M11 run on rhombohedral PbHfO3 (R3m) finished: calculated minimum vertical band gap = 9.469 eV; vs experimental value: PbHfO3 (perovskite, Pbam): band gap 3.4 eV (optical measurement)
HSE06 run on rhombohedral MgPb3S2Se2 (R-3m) finished: calculated minimum vertical band gap = 1.096 eV, hole conductivity effective mass (directional harmonic mean) = 0.205 mₑ